With r2SCAN+rVV10, we obtain for monoclinic ordered Ba3Sb0.5P1.5 [#11] a distance to the next valence band of 0.11 eV.
Calculations on monoclinic Pt4Rh3Co2 [#12] with r2SCAN meta-GGA yield a nearest neighbours (Co–Rh) of 2.64 Å, a nearest neighbours (Rh–Pt) of 2.68 Å and a nearest neighbours (Pt–Pt) of 2.69 Å.
With r2SCAN meta-GGA, we obtain for monoclinic Cu3Rh2Sc4 [#12] an absorption of a small sphere in water (400 to 700 nm) of 19 μm²/μm³ and an absorption of a small sphere in water (700 to 1350 nm) of 5.9 μm²/μm³.
With r2SCAN meta-GGA, we obtain for monoclinic Cu2MgSrH6 [#15] an electron mass (at 7° from the normal to the ab plane) of 0.19 m_e, an electron mass (along b) of 0.42 m_e and an electron mass (at 7° from a) of 0.98 m_e.
Calculations on hexagonal Zn3Ru2Ca [#191] with r2SCAN meta-GGA yield an interband ε2 (3 eV) of 11 and an interband ε2 (5 eV) of 4.3.
Calculations on monoclinic Sn3FeSc3 [#12] with r2SCAN meta-GGA yield a mean Bader charge (Sc) of 1.46 e, a mean Bader charge (Fe) of -0.36 e and a mean Bader charge (Sn) of -1.34 e.
Calculations on triclinic (NH4)2Ni(H2P2O7)2·2H2O [#2] with HSE06 hybrid DFT yield a calculated band gap of 6.2 eV.
With r2SCAN shifted to the HSE06 gap, we obtain for tetragonal PaBaKO4 [#107] a refractive index at long wavelengths of 1.84, an electronic permittivity of 3.38, a refractive index at 589 nm of 1.87, a birefringence at long wavelengths of 0.069, a birefringence at 589 nm of 0.071 and a Abbe number of 42.
Calculations on trigonal BaGeTeO6 [#149] with HSE06 hybrid DFT yield a calculated band gap of 5.0 eV.
With r2SCAN meta-GGA, we obtain for Ba2Pd3PtGa4 [P-4m2] (remark: metallic, and in good metals electrons carry most of the heat) a bulk over shear modulus of 6.13, a longitudinal sound speed of 3.32 km/s, a transverse sound speed of 1.21 km/s, a mean sound speed of 1.38 km/s, a Debye temperature of 148 K and a minimum lattice thermal conductivity of 0.42 W/(m K).
Calculations on orthorhombic Ga5Pd4Ca2 [#69] with r2SCAN meta-GGA yield an interband ε2 (3 eV) of 9.1 and an interband ε2 (5 eV) of 6.3.
Calculations on orthorhombic ZnCu14Pd [#38] with r2SCAN meta-GGA yield a states at the Fermi level per eV per atom of its element (Pd 4d) of 0.16, a states at the Fermi level per eV per atom of its element (Cu 3d) of 0.091 and a states at the Fermi level per eV per atom of its element (Zn 3d) of 0.007.
With r2SCAN meta-GGA, we obtain for monoclinic Zn11PdHf [#12] an electrons per atom (filled shells, Hf 5d) of 3.8, a band centre from the Fermi level (filled shells, Hf 5d) of -1.96 eV, an electrons per atom (filled shells, Pd 4d) of 9.6, a band centre from the Fermi level (filled shells, Pd 4d) of -3.69 eV, an electrons per atom (filled shells, Zn 3d) of 10 and a band centre from the Fermi level (filled shells, Zn 3d) of -7.74 eV.
With r2SCAN meta-GGA, we obtain for monoclinic Ir2NiCr2 [#12] a sizes of spin moments (with spin-orbit coupling, Cr) of 2.36 μB.
Calculations on hexagonal IrTiGe [#190] with r2SCAN meta-GGA yield a states at the Fermi level per eV per atom of its element (Ti 3d) of 0.72, a states at the Fermi level per eV per atom of its element (Ir 5d) of 0.25, a states at the Fermi level per eV per atom of its element (Ge 4s) of 0.014 and a states at the Fermi level per eV per atom of its element (Ge 4p) of 0.15.
With r2SCAN meta-GGA, we obtain for tetragonal Fe3Cu2Sr4O8Se2 [#139] a log moment slope with log volume of 0.26 and a hydrostatic bulk modulus of 83.2 GPa.
With r2SCAN meta-GGA, we obtain for tetragonal Rh2NpGe2 [#139] a mean interband ε2 from 800 to 2500 nm of 30.
In experiments on AuBr (P42/ncm), the volume is 28.02 Å³/atom (diffraction). Calculations on tetragonal gold monobromide [#138] with r2SCAN+rVV10 yield a volume of 27 Å³/atom.
With r2SCAN meta-GGA, we obtain for tetragonal In4Ca9N [#87] a formation energy of -0.6 eV/atom.
Calculations on tetragonal AgScAs2 [#129] with r2SCAN meta-GGA yield a reflectance (450 nm) of 47 %, a reflectance (550 nm) of 51 %, a reflectance (633 nm) of 53 % and a reflectance (650 nm) of 52 %.
With r2SCAN meta-GGA, we obtain for SrNi2RuGa4 [R-3m] a colour CIELAB (L*) of 77, a colour CIELAB (a*) of 1, a colour CIELAB (b*) of 9 and a colour CIELAB (C*) of 9.
With r2SCAN meta-GGA, we obtain for monoclinic Ni2CoCa4C5 [#12] an elastic constant (C11) of 141 GPa, an elastic constant (C12) of 31.1 GPa, an elastic constant (C13) of 95.5 GPa, an elastic constant (C22) of 174 GPa, an elastic constant (C23) of 38.4 GPa and an elastic constant (C33) of 116 GPa.
With r2SCAN meta-GGA, we obtain for La6Co3Cu [P21/m] an electrons per atom (filled shells, Cu 3d) of 9.7 and a band centre from the Fermi level (filled shells, Cu 3d) of -3.11 eV.
With r2SCAN+rVV10 shifted to the HSE06 gap, we obtain for rhombohedral HoNa3Br6 [#146] a refractive index at long wavelengths of 1.75, an electronic permittivity of 3.07, a refractive index at 589 nm of 1.78, a birefringence at long wavelengths of 0.001, a birefringence at 589 nm of 0.002 and a Abbe number of 32.
With r2SCAN meta-GGA, we obtain for trigonal AlGa2La3O9 [#164] an energy above hull of 27 meV/atom, a cohesive energy of 6.26 eV/atom and a density of 7.07 g/cm³.
Calculations on tetragonal SnCuOS [#129] with r2SCAN+rVV10 yield an electrons per atom (filled shells, O 2p) of 5.0, a band centre from the Fermi level (filled shells, O 2p) of -4.46 eV, an electrons per atom (filled shells, S 3p) of 4.8 and a band centre from the Fermi level (filled shells, S 3p) of -3.19 eV.
Calculations on tetragonal Zn3AuY4 [#123] with r2SCAN meta-GGA yield an interband ε2 (0.5 eV) of 44, an interband ε2 (0.75 eV) of 34, an interband ε2 (1 eV) of 22, an interband ε2 (1.25 eV) of 20, an interband ε2 (1.5 eV) of 18 and an interband ε2 (2 eV) of 14.
Calculations on monoclinic OsK4O4 [#12] with HSE06 hybrid DFT yield a calculated band gap of 2.1 eV.
With r2SCAN+U, we obtain for CsIn2PuBr6 [P1] a volume of 42 Å³/atom.
With r2SCAN meta-GGA, we obtain for rhombohedral Pd4CuSe8 [#166] a formation energy of -0.3 eV/atom.
With r2SCAN+rVV10, we obtain for trigonal SnDyCsBr6 [#149] a hole mass (in the ab plane) of 4.3 m_e and a hole mass (along c) of 12 m_e.
Calculations on hexagonal SnAuTb [#186] with r2SCAN meta-GGA (remark: metallic, and in good metals electrons carry most of the heat) yield a bulk over shear modulus of 1.83, a longitudinal sound speed of 3.67 km/s, a transverse sound speed of 2.07 km/s, a mean sound speed of 2.30 km/s, a Debye temperature of 239 K and a minimum lattice thermal conductivity of 0.53 W/(m K).